Simulation summary

Q: What does rSCAN give for GePbC (space group P-3m1)?
A: The average DOS within approximately ±0.2 eV of the Fermi level is 0.156 states/eV per atom.

Q: What does HSE06 give for BiIn2Sb (space group #11) (+1.5% biaxial strain in the (100) plane)?
A: The average DOS within approximately ±0.2 eV of the Fermi level is 0.219 states/eV per atom.

Q: What does PBEsol give for PtSiTa (space group #189)?
A: The average DOS within approximately ±0.2 eV of the Fermi level is 0.585 states/eV per atom, the G_VRH is 113.6 GPa, the VRH-averaged elastic modulus E is 294.7 GPa, the elastic stiffness c11 is 394.5 GPa, the elastic stiffness c12 is 179.8 GPa and the elastic stiffness c13 is 173.4 GPa.

Q: What does vdW-DF-C09 give for Ir3Si (space group #140) (+3% biaxial strain in the (001) plane)?
A: The average DOS within approximately ±0.2 eV of the Fermi level is 0.803 states/eV per atom.

Q: What does AM05 give for Ni2Sn4Zn (space group #166)?
A: The average DOS within approximately ±0.2 eV of the Fermi level is 0.385 states/eV per atom.

Q: What does HSE06 give for In2La2OY2 (space group #139) (remark: doubtful: the average over energy may be far from the value at the Fermi level itself, and can even change the other way)?
A: The average DOS within approximately ±0.2 eV of the Fermi level is 0.310 states/eV per atom.

Q: What does r²SCAN+D3(BJ) give for Se2Ta (space group #42) (+1% biaxial strain in the (010) plane)?
A: The average DOS within approximately ±0.2 eV of the Fermi level is 0.786 states/eV per atom, the mean magnitude of the group velocity on the Fermi surface is 2.670 10⁵ m/s, the total energy per atom referenced to zero strain is 3.064 meV atom⁻¹ and the half-trace of the in-plane stress tensor (compression negative) is 2.145 GPa.

Task: estimate the LDA result for HfCoNiSi3 (space group R3m) (+1.5% biaxial strain in the (0001) plane).
Answer: average DOS within approximately ±0.2 eV of the Fermi level 0.376 states/eV per atom

Task: estimate the PBEsol result for Bi2PdPtTm2 (space group #115) (on the lattice of Tm2PdPtSb2) (remark: doubtful: the average over energy may be far from the value at the Fermi level itself, and can even change the other way).
Answer: average DOS within approximately ±0.2 eV of the Fermi level 3.236 states/eV per atom

Task: estimate the rVV10 result for HfMnSe4 (space group #12).
Answer: average DOS within approximately ±0.2 eV of the Fermi level 0.246 states/eV per atom, spin polarization near the Fermi level 35.79 %, G_VRH 17.88 GPa, VRH-averaged elastic modulus E 45.76 GPa, maximum spin magnetic moment on a single atom 3.067 μB and Poisson's ratio (Voigt–Reuss–Hill average) 0.280

Task: estimate the WC result for CuPdZr2 (space group #123).
Answer: average DOS within approximately ±0.2 eV of the Fermi level 1.073 states/eV per atom and mean magnitude of the group velocity on the Fermi surface 3.383 10⁵ m/s

Q: What does PBEsol give for Al4Co2TaTi (space group #25) (+0.75% biaxial strain in the (010) plane)?
A: The average DOS within approximately ±0.2 eV of the Fermi level is 0.447 states/eV per atom, the total energy per atom referenced to zero strain is 1.316 meV atom⁻¹ and the half-trace of the in-plane stress tensor (compression negative) is 2.044 GPa.

Q: What does HSE06 give for CuSbU (space group #194) (remark: doubtful: this method may have relaxed the cell to another structure than the given one)?
A: The average DOS within approximately ±0.2 eV of the Fermi level is 0.458 states/eV per atom.

Q: What does r²SCAN give for CrPt6Ta (space group #187) (remark: doubtful: two programs disagree under PBEsol)?
A: The average DOS within approximately ±0.2 eV of the Fermi level is 0.825 states/eV per atom.

Task: estimate the LDA result for CaGa4Mg (space group #191).
Answer: average DOS within approximately ±0.2 eV of the Fermi level 0.405 states/eV per atom

Task: estimate the TPSS result for Ba2CuPtSb2 (space group #187) (+3% biaxial strain in the (0001) plane).
Answer: average DOS within approximately ±0.2 eV of the Fermi level 0.536 states/eV per atom

Experiment gives Ni (Fm-3m) an ordered moment of 0.6 μB (for Ni, reduced to saturation at 0 K).
Q: What does rSCAN give for Ni (space group #223)?
A: The average DOS within approximately ±0.2 eV of the Fermi level is 1.969 states/eV per atom, the spin polarization near the Fermi level is -86.13 % and the maximum spin magnetic moment on a single atom is 0.722 μB.

Q: What does optPBE-vdW give for MoS3Ta2Te3 (space group #8)?
A: The average DOS within approximately ±0.2 eV of the Fermi level is 0.312 states/eV per atom.

Q: What does r²SCAN give for AsBaPd2Sb (space group #139)?
A: The average DOS within approximately ±0.2 eV of the Fermi level is 0.396 states/eV per atom.

Q: What does r²SCAN give for AlBPSb (space group #115)?
A: The average DOS within approximately ±0.2 eV of the Fermi level is 0.113 states/eV per atom, the G_VRH is 45.87 GPa, the VRH-averaged elastic modulus E is 117.5 GPa, the elastic stiffness c11 is 144.4 GPa, the elastic stiffness c12 is 52.64 GPa and the elastic stiffness c13 is 60.54 GPa.

Q: What does PBEsol+SOC give for AgNiSc2 (space group #123)?
A: The average DOS within approximately ±0.2 eV of the Fermi level is 0.740 states/eV per atom.

Task: estimate the rVV10 result for Mg3MnN2O (space group P4/mmm).
Answer: average DOS within approximately ±0.2 eV of the Fermi level 0.282 states/eV per atom, spin polarization near the Fermi level 37.87 % and maximum spin magnetic moment on a single atom 2.721 μB

Q: What does PBEsol give for Ag4Au5Zn (space group #10) (+0.5% uniaxial strain along [100])?
A: The average DOS within approximately ±0.2 eV of the Fermi level is 0.282 states/eV per atom, the total energy per atom referenced to zero strain is 0.141 meV atom⁻¹ and the uniaxial normal stress (compression negative) is 0.591 GPa.

In the lab, NbO2 (tetragonal, I41/a) shows a shear modulus of 97.7 GPa (298 K, Hill average from single-crystal constants, ultrasonic pulse), a Poisson's ratio of 0.319 (296 K, Hill average from single-crystal constants, ultrasonic pulse) and a longitudinal speed of sound of 7.832 km/s (296 K, Hill average from single-crystal constants, ultrasonic pulse).
Q: What does r²SCAN give for rutile NbO2 (space group P42/mnm)?
A: The average DOS within approximately ±0.2 eV of the Fermi level is 0.469 states/eV per atom, the G_VRH is 103.6 GPa, the VRH-averaged elastic modulus E is 274.1 GPa, the relative energy vs. the I41/a polymorph is 47.31 meV atom⁻¹, the Poisson's ratio (Voigt–Reuss–Hill average) is 0.323 and the polycrystalline longitudinal elastic wave velocity vl is 8.219 km/s.